Simulation summary

Boltzmann equation in r2SCAN+U predicts that LiNiCr(PO4)2 (Pmma) (temperature: 300) has a r2SCAN+U BTE mode-averaged phonon linewidth normalized by frequency at 300 K of 4.45 % and a wave-like tunneling fraction of the lattice thermal conductivity at 300 K from the Boltzmann transport equation with r2SCAN+U of 10.64 %. DFT (r2SCAN) gives holmium ruthenium boride (HoRuB2) (Pnma) a heat of formation of -0.69 eV/atom. DFT (r2SCAN) gives AgBiS2 (silver bismuth disulfide) (P3_121) a K0 of 40 GPa. r2SCAN+rVV10 gives LiIn3GaP3TeS (Imm2) an average sound velocity vm of 2.60 km s⁻¹, a longitudinal sound velocity along the fastest direction of 4.88 km s⁻¹, a minimum sound velocity over all directions of 2.01 km s⁻¹, a polycrystalline acoustic impedance of 19.7 MRayl and an amorphous limit of the lattice thermal conductivity at 300 K from the Cahill model of 0.56 W/m·K. r2SCAN+U gives lanthanum cerium copper oxide (LaCeCuO4) (P3m1) a cell volume per atom of 16.2 Å³/atom. r2SCAN0 predicts that CaFe2O4-type calcium gallate has a net magnetization of 0.00 μ_B/atom. Boltzmann equation in r2SCAN+rVV10, with Ga's mass set to 27 gives gallium aluminum phosphide (GaAl4P5) (Cmc2_1) (temperature: 300, grain: 20, mass of: Ga, mass: 27.0) a coherence fraction κC/(κP + κC) at 300 K from r2SCAN BTE calculations with one element's mass modified of 1.40 %, a Γ_4ph/Γ_total of heat-carrying phonons at 300 K (r2SCAN, BTE, mass of one element changed) of 8.9 %, a phonon mean free path at 50% cumulative lattice thermal conductivity at 300 K (BTE, r2SCAN, one element's mass changed) of 319.4 nm, a BTE-calculated LTC along the a axis at 300 K using r2SCAN with one element assigned a different mass of 67.60 W/m·K, a κl,b (300 K, BTE, r2SCAN, mass substitution on one element) of 84.30 W/m·K and a lattice thermal conductivity along the c axis at 300 K (BTE, r2SCAN, one element's mass modified) of 80.20 W/m·K. DFT (r2SCAN) gives ScHS (P2_13) a net magnetization of 0.00 μ_B/atom. Experimentally, Co0.75Mn0.25 (alloy, Fm-3m) has an ordered moment of 0.6 μB (for Co, average moment) and a saturation moment per atom of 0.5 μB (magnetisation). DFT (r2SCAN) predicts that intermetallic MnCo3 (P6_3/mmc) has a maximum atomic magnetic moment μ_max of 3.37 Bohr magnetons, a saturation magnetisation μ_0M_s of 2.22 T, a magnitude of the spin polarisation P at the Fermi energy of 71 % and a ferromagnetic stabilization energy relative to the lowest competing magnetic order of 38 meV per magnetic atom. rev-vdW-DF2 predicts that Ag8BrCl (P4/nmm) has a heat of formation of -0.13 eV/atom. r2SCAN+rVV10 gives Tl3PbZrSe4I (P41) a heat of formation of -0.86 eV/atom. r2SCAN+rVV10 predicts that sodium bismuth oxide (Na12Bi4O11) (Cm) has a cell volume per atom of 16.1 Å³/atom. DFT (r2SCAN) gives eta-Zr3V3O a theoretical density of 6.58 g/cm^3, an E_compound − E_competing phases of 7 meV per atom, an E_coh per atom of 5.71 eV/atom and a N(EF) of 0.70 per eV per atom. Experiment gives PbCu2GeS4 (P31) a band gap of 1.55 eV (powder, diffuse reflectance). hybrid DFT (HSE06) predicts that PbCu2GeS4 (P3_121) has a calculated VBM–CBM gap of 2.16 eV. As measured, CaWO4 (I41/a) has a density of 6060 kg/m³. DFT (r2SCAN) gives CaWO4 (calcium tungsten oxide) (C2/m) a theoretical density of 4.74 g/cm^3, an E_compound − E_competing phases of 76 meV per atom and an E_coh per atom of 6.35 eV/atom. DFT (r2SCAN) gives vanadium rhenium silicide (V4ReSi3) (I4/mcm) a frequency shift per unit pressure of the highest Gamma-point phonon of 3.32 cm⁻¹ per GPa, a mode Grüneisen parameter of the highest-frequency zone-center phonon of 1.40, a pressure coefficient of the highest-frequency Raman mode of 3.32 cm⁻¹ per GPa, a smallest zone-centre mode Grüneisen parameter γi (ω > 50 cm⁻¹) of 1.01, a bulk modulus from hydrostatic compression of 222 GPa and a maximum phonon frequency ω_max at the Gamma point (no NAC) of 527 cm⁻¹. DFT (r2SCAN) gives Ba2HfSi2O8 (P4bm) a heat of formation of -3.35 eV/atom. r2SCAN, for the best-conducting or the mean polarisation predicts that KBaSr2Ca4Nb8O24 (Pmmm) has a lowest plasmon energy for the most conductive or the average polarisation of 2.08 eV. DFT (r2SCAN) predicts that lithium nickel hydride (LiNi2H4) (Cmcm) has a cell volume per atom of 6.4 Å³/atom. DFT (r2SCAN) gives Sr3MgGe2O8 (C2/c) a shear modulus of elasticity of 54.6 GPa and a Young modulus of 138 GPa. DFT (r2SCAN) gives Mo3FeNi2C (Fd-3m) a theoretical density of 9.25 g/cm^3, an E_compound − E_competing phases of 54 meV per atom, an E_coh per atom of 5.55 eV/atom and a N(EF) of 0.84 per eV per atom. Boltzmann equation in PET-MAD, on a structure that the potential relaxed and DFT didn't gives Be3TeSe2 (Imm2) (temperature: 300, grain: 20) a coherence fraction κC/κL at 300 K (MLIP, BTE) of 0.13 %, a fraction of the scattering of heat-carrying phonons arising from four-phonon (4ph) processes at 300 K in a Boltzmann transport calculation with a machine learning interatomic potential (MLIP) of 7.1 %, a MFP below which phonons contribute 50% of κ_lat at 300 K (ML potential, BTE) of 154.1 nm, a lattice thermal conductivity along the a axis at 300 K from the Boltzmann transport equation with a machine learning interatomic potential of 54.46 W/m·K, a lattice thermal conductivity along the b axis at 300 K from the Boltzmann transport equation with a machine-learning potential of 37.46 W/m·K and a lattice contribution to the c-axis thermal conductivity at 300 K from Boltzmann transport theory with a machine learning potential (MLP) of 41.63 W/m·K. r2SCAN+rVV10 gives RbBeP (P63/mmc) a shear modulus of elasticity of 37 GPa and a Young modulus of 88 GPa. DFT (r2SCAN) predicts that CrSiP2ON5 (Cm) has a theoretical density of 4.28 g/cm^3, an E_compound − E_competing phases of 45 meV per atom and an E_coh per atom of 5.13 eV/atom. r2SCAN with independent particles and HSE06's gap predicts that Si13F42 (Pm) has a constringence of 8.8, a variation of the optical absorption onset with polarisation of 4.52 eV, a high-frequency dielectric constant ε∞ in the independent-particle approximation of 1.79, a maximum theoretical power conversion efficiency (PCE) of a solar absorber layer 500 nm thick of 3.2 % and an optical absorption coefficient α at 589 nm of 0.00 per μm. DFT (r2SCAN) gives BaTeO3 (barium tellurite) (R3c) a hydrostatic piezoelectric coefficient dh of 5.2 pC/N, a minimum principal piezoelectric strain coefficient for a field along the polar axis of 1.3 pC/N, a maximum shear-mode piezoelectric charge coefficient of 55.0 pC/N and a largest squared coupling factor of the thickness-shear mode of 23.9 %. In experiments on RuSi (phase not stated), the formation enthalpy is -15.9 kcal/mol (298 K). HSE06+D3 gives RuSi (F-43m) a heat of formation of 0.16 eV/atom. r2SCAN+rVV10 predicts that Ba2SbI (R-3m) has a heat of formation of -1.67 eV/atom. isotropic Eliashberg theory in r2SCAN gives intermetallic Dy2Ir3Al (R-3m) an isotropic Eliashberg Tc of 0.1 K. r2SCAN+U predicts that Mg3MnO4 (R-3m) has a heat of formation of -2.77 eV/atom. DFT (r2SCAN) gives intermetallic Au2Be3 (Cmcm) (wavelength: 633, thickness: 10) a chroma of 15, a solar absorption efficiency of a flat surface of 27 %, a visible light transmittance of a film 10 nm thick of 40 %, a hyperbolic bandwidth of 0.00 eV and a ΔR between polarizations at 633 nm of 34 points. DFT (r2SCAN) gives Cd2In4Bi (P-1) a net magnetization of 0.00 μ_B/atom.